DFT results

At the AM05 level, Fe2Pt3Co (space group P4/mmm) shows a net moment of 1.49 μB per atom.

According to r2SCAN, a sheet of Ti2PSe2 (remark: doubtful: it includes the strain energy of another functional's geometry) has an energy of formation of -1.28 eV per atom.

According to r2SCAN, monoclinic Cd2Hg2Mg2S4SeTe (space group Cm, #8) (superlattice period 2 + 2) has an energy of formation of -0.79 eV per atom.

According to GLLB-SC, TiSnS4 (space group P2221) (2 + 2 superlattice) has a mean electron mass of 0.93 electron masses.

According to vdW-DF-C09, a freestanding sheet of lutetium oxide bromide (two monolayers in the same orientation, bromine above oxygen) has a binding energy of the two layers of 0.296 J/m².

In the lab, NiTi (phase not stated) shows a formation enthalpy of -67.8 kJ/mol. According to RPA@r²SCAN, NiTi (space group P21/m) (remark: doubtful: it includes the strain energy of another functional's geometry) has an energy of formation of -0.35 eV per atom.

According to r2SCAN, orthorhombic Pd2V (space group Immm, #71) has an elastic Debye temperature of 387.6 K.

Experiment gives Sn (I41/amd) a volume of 27.05 Å³/atom (diffraction). At the LDA level, white tin (elemental tin) shows a volume of 26.0 Å³ per atom.

Experiment gives TiSi2 (Fddd) a shear modulus of 115 GPa, a Young's modulus of 255.6 GPa (ceramic, 293 K, hot pressed, grain size 20-30 um), a Poisson's ratio of 0.24, a longitudinal speed of sound of 8.63 km/s (at room temperature, from the elastic constants, on a single crystal) and a transverse speed of sound of 5.345 km/s (single crystal, Hill average of Nakamura's measured single-crystal elastic constants). At the PBEsol level, C54 TiSi2 (space group Fddd) shows a density of states within about 0.4 eV of the Fermi level of 0.360 states/eV per atom, a shear modulus (Hill average) of 120.3 GPa, a Young's modulus (Hill average) of 286.1 GPa, a Poisson's ratio (Hill average) of 0.189, a longitudinal speed of sound in a polycrystal of 8.668 km/s and a transverse speed of sound in a polycrystal of 5.367 km/s.

According to PET-MAD-S 1.6 (machine-learned potential), monoclinic CdK4PbSnZn (space group Cm, #8) has an energy of formation of -0.26 eV per atom.

According to r2SCAN, Sr2OTe (space group P4/nmm) has a hole mass (harmonic mean over directions) of 0.711 m_e.

According to MACE-MPA-0 (machine-learned potential), tetragonal MnNi6Sn (space group P4/mmm, #123) (superlattice period 1 + 1) has a shear modulus (Hill average) of 85.83 GPa, a Young's modulus (Hill average) of 222.0 GPa, a Poisson's ratio (Hill average) of 0.293, a longitudinal speed of sound in a polycrystal of 5.702 km/s, a transverse speed of sound in a polycrystal of 3.083 km/s and an elastic Debye temperature of 446.4 K.

At the HSEsol level, trigonal AgAuFrKTe2 (space group P3m1, #156) (superlattice period 1 + 1) shows a calculated band gap of 0.26 eV.

According to r2SCAN, orthorhombic Co3Fe3Pd2Pt2 (space group Pmm2, #25) (superlattice period 1 + 1) has a net moment of 1.58 μB per atom.

According to LDA (VWN), Ba2Co3Rh3Pb4 (space group P6/mmm) (1 + 1 superlattice) (remark: doubtful) has a density of states within about 0.4 eV of the Fermi level of 0.969 states/eV per atom, a spin polarisation near the Fermi level of -26.45 % and a largest spin moment on one atom of 0.351 μB.

As measured, KO (Cmce) has a volume of 19.10 Å³/atom (diffraction). According to PBEsol, KO (space group Cmce) has a volume of 18.6 Å³ per atom.

At the HSE06 level, monoclinic Au2MnRhS4 (space group P2, #3) (superlattice period 1 + 1) (remark: doubtful: the cell isn't fully relaxed) shows a net moment of 0.50 μB per atom.

According to PET-OMat-S (machine-learned potential), tetragonal MgMnSe2 (space group P4/nmm, #129) (superlattice period 4 + 4) (remark: not the ground state) has an energy of formation of -0.80 eV per atom.

At the PBEsol level, rhombohedral Cd3Tl3Zr (space group R3m, #160) (superlattice period 2 + 2) shows an energy of formation of -0.01 eV per atom.

At the MACE-MPA-0+D3(BJ) (machine-learned potential) level, trigonal ordered In0.5Ga0.5P (space group P3m1, #156) (superlattice period 2 + 2) shows a shear modulus (Hill average) of 32.95 GPa, a Young's modulus (Hill average) of 86.05 GPa, a Poisson's ratio (Hill average) of 0.306, a Vickers hardness (empirical estimate) of 4.975 GPa, a longitudinal speed of sound in a polycrystal of 5.158 km/s and a transverse speed of sound in a polycrystal of 2.728 km/s.

At the vdW-DF-C09 level, monoclinic BaF2PbSb2Zn2 (space group P21/m, #11) (superlattice period 2 + 2) shows an energy of formation of -1.43 eV per atom.

At the MACE-MPA-0 (machine-learned potential) level, orthorhombic Ca4Co3Ni (space group Pmm2, #25) shows an energy of formation of 0.09 eV per atom.

According to r²SCAN-L, tetragonal OSTe2U2 (space group P-4m2, #115) (superlattice period 1 + 1) has a net moment of 0.67 μB per atom.

According to MACE-MPA-0 (machine-learned potential), orthorhombic MnNbVZr (space group Pmma, #51) (superlattice period 2 + 2) has an energy of formation of 0.00 eV per atom.

When W (Im-3m) is measured, the volume is 15.85 Å³/atom (298 K, diffraction). According to LDA, wolfram has a volume of 15.4 Å³ per atom.

At the PET-OMat-S (machine-learned potential) level, trigonal Na2SSeSr (space group P-3m1, #164) (superlattice period 2 + 2) shows a bulk modulus of 33 GPa.

At the MACE-MPA-0 (machine-learned potential) level, orthorhombic CrFeIr2 (space group Pmm2, #25) shows a shear modulus (Hill average) of 137.8 GPa, a Young's modulus (Hill average) of 348.4 GPa, a Poisson's ratio (Hill average) of 0.264, a longitudinal speed of sound in a polycrystal of 5.248 km/s, a transverse speed of sound in a polycrystal of 2.971 km/s and an elastic Debye temperature of 417.4 K.

At the PET-OMat-S+D3(BJ) (machine-learned potential) level, a sheet of SiP (two layers, turned 180°, P over Si) shows a binding energy of the two layers of 0.388 J/m².

According to PET-MAD-S 1.6 (machine-learned potential), orthorhombic Ge3MoSiW (space group Amm2, #38) (superlattice period 1 + 1) has an elastic Debye temperature of 507.8 K.

According to PBEsol, rhombohedral ordered Ta1.5Nb1.5Pt (space group R-3, #148) (superlattice period 2 + 2) has a volume of 16.9 Å³ per atom.

At the MACE-MPA-0 (machine-learned potential) level, cubic Co3Pt (space group Pm-3m, #221) shows a volume of 12.3 Å³ per atom.

According to r2SCAN, orthorhombic AlCo2GaGe2 (space group Pmc21, #26) (superlattice period 1 + 1) has a density of 6.989 g/cm³, a mean distance to the nearest neighbour of 2.372 Å, a lattice constant a of 3.948 Å, a lattice constant b of 5.589 Å, a lattice constant c of 7.750 Å and a mean distance from Ga to its 10 nearest neighbours of 2.652 Å.